| compound | symmetry | case | theory | remark | result | measured |
|---|---|---|---|---|---|---|
| C10H5ClO3 | P-1, #2 | P = 6 GPa | rVV10 | - | cell volume per atom 8.8 Å^3/atom | C10H5ClO3 (P-1) at ambient pressure: volume = 10.99 Å³/atom (100 K, diffraction) |
| orthorhombic KNbO3 | - | [001]–[100] shear strain: +1.5% | revPBE0 | doubtful: the cells may differ in a second way, such as a distortion that only some of them made, so their differences needn't come from the stated change | computed minimum direct energy gap 5.381 eV | - |
| NSiZr3 | Cmcm, #63 | - | PBEsol | - | min. optical phonon freq. at Γ (imag. as negative) 128.6 1/cm | - |
| Al2CuNiRu2 | P4mm, #99 | [100] axis strained uniaxially by +0.5% | PBEsol | - | cell volume per atom 12.5 Å^3/atom | - |